Calculated properties

HSEsol run on GeBi₂Te₄, sheet, isotropic in-plane strain of +2% (remark: doubtful) finished: electron affinity χ = 5.21 eV
DFT-LDA run on c-boron nitride, (001)-plane biaxial strain: -1% finished: mean high-frequency relative permittivity = 4.528, direction-averaged n(0) = 2.128, optical birefringence (extraordinary minus ordinary) = 0.014 [experiment: unstrained BN (F-43m): electronic permittivity 4.5; unstrained BN (cubic (zincblende), F-43m): refractive index 2.117 (at 589 nm, 300 K); unstrained BN (hexagonal layered (hBN), P63/mmc): size of the birefringence 0.9 (single crystal, at 250 nm, optically negative, imaging spectroscopic ellipsometry)]
PET-MAD-S 1.6 (machine-learned potential) run on In2WO6 (space group P42/mnm), -2% biaxial strain in the (001) plane finished: E(ε) − E(0) = 9.839 meV atom⁻¹, mean in-plane stress σ∥ (positive = tensile) = -6.567 GPa
PBEsol+D3(BJ) run on cadmium mercury chloride CdHgCl₄ (space group No. 115) finished: computed direct gap Eg,dir = 1.848 eV
PET-MAD-S 1.6 (machine-learned potential) run on carborundum (space group No. 187) finished: cell volume per atom = 8.7 A^3/atom [experiment: SiC (R3m): volume 10.35 Å³/atom (diffraction)]
DFT (PBEsol) run on magnesium zinc oxide Mg₂ZnO₃ (space group No. 164), (0001)-plane biaxial strain: +2.4% finished: E(ε) − E(0) = 11.89 meV atom⁻¹, mean in-plane stress σ∥ (positive = tensile) = 8.069 GPa
HSE06@PBE run on ZrHfGe₂O₈ (space group No. 82), (001) in-plane biaxial strain of +2%, no out-of-plane cell relaxation finished: computed direct gap Eg,dir = 5.639 eV
DFT (PBE) run on grattarolaite (Fe₃PO₇), (0001)-plane biaxial strain: -1.2% (remark: not the ground state; doubtful) finished: computed Eg = 0.33 eV
vdW-DF-C09 run on GeSb₂Se₄ (space group No. 160) finished: cell volume per atom = 25.9 A^3/atom
DFT (PBE) run on indium(II) telluride (space group No. 225) finished: cell volume per atom = 30.7 A^3/atom [experiment: volume 29.22 Å³/atom (diffraction)]
PBE+D3(BJ) run on zinc blende indium monophosphide (space group No. 216), uniaxial strain ε = -1% along [111] finished: computed Eg = 0.52 eV [experiment: unstrained InP (cubic (-43m), F-43m): band gap 1.35 eV]
PET-OMat-S+D3(BJ) (machine-learned potential) run on InGaSb2 (space group P3m1) finished: formation energy per atom = -0.04 eV per atom